According to rVV10, AlCu (R-3m) (under uniaxial strain of +2.4% in the [0001] direction) has a calculated band gap of 0.0 eV. Experiment gives unstrained AlCu (C2/m) a band gap of 0 eV (metallic, no gap). According to DFT (PBE), Li6ZnO4 (P42/nmc) ((001) biaxial strain, ε = +0.5%) has a calculated band gap of 3.6 eV. At the rev-vdW-DF2 level, ordered InSbSe1.5Te1.5 (Cm) shows a calculated band gap of 0.2 eV. According to DFT (PBEsol), Sr2N (R-3m) (+2.4% uniaxial strain along [0001], other dimensions held) has a calculated band gap of 0.0 eV. According to WC, pyrite-type HAlO2 (P213 before optimization) has a calculated band gap of 5.5 eV. At the r2SCAN+D3(BJ) level, hexagonal cesium magnesium chloride (P63/mmc) ((0001) biaxial strain, ε = -1.2%) shows a calculated band gap of 6.0 eV. Measurements on unstrained CsMgCl3 (P63/mmc) find a band gap of 8.5 eV. At the HSEsol level, a 2D slab of Sb2Te3 (antimony telluride) (strained +1.5% along both in-plane axes) shows a calculated band gap of 0.8 eV. According to HSE06@PBE, Cs2Zn3N2S (P6/mmm) has a calculated band gap of 1.0 eV. According to PBE+D3(BJ), ordered W0.5Mo0.5STe (Pm) (under uniaxial strain of -0.8% in the [010] direction) has a calculated band gap of 0.0 eV. According to GLLB-SC, ordered ZrBr2.5Cl1.5 (P1) ((010) biaxial strain, ε = -1.2%) has a calculated band gap of 4.7 eV. According to DFT (r2SCAN), HfTi4N5 (I4/m) (-4.5% biaxial strain in the (100) plane) has a calculated band gap of 0.0 eV. At the GW (G0W0@PBE) level, NaI (sodium iodide) (Fm-3m) shows a calculated band gap of 5.7 eV. Measurements on it find a band gap of 5.9 eV (rock salt, mostly low-temperature values). At the HSE06+D3(BJ) level, InP (indium phosphide) (P-6m2) shows a calculated band gap of 0.0 eV. In the lab, InP (zincblende, F-43m) shows a band gap of 1.42 eV (direct). At the HSEsol level, rocksalt lead selenide (R3m before relaxation) shows a calculated band gap of 0.7 eV. Experiment gives it a band gap of 0.26 eV (rocksalt, direct). At the PBEsol+SOC level, a 2D slab of ordered AlSe0.5S0.5 shows a calculated band gap of 2.0 eV. At the hybrid DFT (HSE06) level, Na2LiSc3S6 (P2/m) shows a calculated band gap of 1.0 eV. At the HSE06@PBE level, In3GaAl2N6 (P3m1) (+2.4% biaxial strain in the (11-20) plane) shows a calculated band gap of 1.3 eV. At the HSE06@PBE level, ZrGeO4 (zirconium germanate) (Cmmm) (under uniaxial strain of +2% in the [100] direction) shows a calculated band gap of 3.2 eV. At the GFN1-xTB (tight binding) level, NbW3Se8 (Imm2) (+4.5% [001]/[010] shear strain) shows a calculated band gap of 0.0 eV. At the DFT (PBEsol) level, Nb2MoRu9 (P4/mmm) (at 4 GPa) shows a calculated band gap of 0.0 eV. At the DFT (r2SCAN) level, Sc2VN3 (P-3m1) (under uniaxial strain of +3.6% in the [11-20] direction) shows a calculated band gap of 0.0 eV. According to DFT (PBE), BaS2 (barium disulfide) (I4/mmm) has a calculated band gap of 1.6 eV. Measurements on BaS2 (C2/c) find a band gap of 2.72 eV (nanostructure, diffuse reflectance). According to PBE0@PBE, phenacite-type germanium nitride has a calculated band gap of 4.4 eV. According to DFT (PBE), Ta2WMo2 (I4mm) ((001) biaxial strain, ε = +0.75%) has a calculated band gap of 0.0 eV.